Calculated properties

Calculations on TlSbO3 (R-3) with r²SCAN yield a length of lattice vector a of 5.331 Å and a cell length c of 22.29 Å. Measurements on it find a = 5.315, c = 21.514 Å (powder, X-ray diffraction).
With r²SCAN, we obtain for Mg incorporated on the Mn sublattice (MgMn) in MnNiF$_6$ (manganese nickel fluoride) (No. 148) (1 out of 4) a length of lattice vector a of 4.926 Å, a cell length c of 13.16 Å, an average nearest-neighbor distance at the 6-coordinate dopant site of 1.967 Å and a volume change per atom of 0.989 %.
With r²SCAN, we obtain for C$_2$Ge$_2$Si$_3$Sn (No. 156) a length of lattice vector a of 3.611 Å, a cell length c of 12.05 Å, a density ρ of 4.544 g cm⁻³, a mean NN distance of 2.148 Å and a minimum nearest-neighbour distance of 1.893 Å.
Calculations on Si incorporated on the Mg sublattice (SiMg) in zinc-blende magnesium selenide (6.25% Si doping) with HSE yield a length of lattice vector a of 5.971 Å, an average nearest-neighbor distance at the 4-coordinate dopant site of 2.667 Å and a volume change per atom of 0.900 %.
With r²SCAN, we obtain for Ag$_2$GeHgSe$_2$Te$_2$ (No. 5) a length of lattice vector a of 13.66 Å, a b of 6.157 Å and a cell length c of 6.138 Å.
Calculations on Bi incorporated on the Te sublattice (BiTe) (next to 3 Cd and 1 Zn) in Cd$_3$SeTe$_3$Zn (No. 25) (1 out of 12) with r²SCAN yield a length of lattice vector a of 4.445 Å, a b of 8.963 Å, a cell length c of 6.416 Å, an average nearest-neighbor distance at the 4-coordinate dopant site of 2.791 Å and a volume change per atom of 0.336 %.
With HSE06+D3, we obtain for S$_3$SeSn$_2$ (No. 12) a length of lattice vector a of 13.88 Å, a b of 3.690 Å, a cell length c of 12.77 Å, a density ρ of 4.690 g cm⁻³, a mean NN distance of 2.580 Å and an angle β between the conventional lattice vectors a and c of 116.7 °.
Calculations on Ni incorporated on the Ru sublattice (NiRu) (site 3 of 3) in Ru-Co compound Ru$_5$Co$_2$ (No. 166) (5% Ni doping) with GGA-PBEsol yield a length of lattice vector a of 2.626 Å, a cell length c of 44.24 Å, an average nearest-neighbor distance at the 12-coordinate dopant site of 2.642 Å and a volume change per atom of -0.798 %.
Calculations on Si incorporated on the Ga sublattice (SiGa) (site 5 of 6) in AlAs$_2$Ga$_6$P$_5$ (No. 1) (1 out of 12) with r²SCAN yield a length of lattice vector a of 3.938 Å, a b of 6.707 Å, a cell length c of 11.60 Å, an average nearest-neighbor distance at the 4-coordinate dopant site of 2.306 Å and a volume change per atom of -0.607 %.
With r²SCAN, we obtain for Ge$_5$La$_8$Te (No. 82) a length of lattice vector a of 9.446 Å and a cell length c of 9.381 Å.
Calculations on Fe substituting for W (next to 6 S) in WSSe (P-6m2) (1 in 8) with r2SCAN+D3(BJ) yield a length of lattice vector a of 3.241 Å, a cell length c of 12.64 Å, an average nearest-neighbor distance at the 6-coordinate dopant site of 2.375 Å and a volume change per atom of -0.221 %.
Calculations on the Nb-Pt compound NbPt (No. 51) with r²SCAN yield a length of lattice vector a of 4.624 Å, a b of 2.789 Å, a cell length c of 5.032 Å, a density ρ of 14.74 g cm⁻³, a mean NN distance of 2.789 Å and a minimum nearest-neighbour distance of 2.789 Å.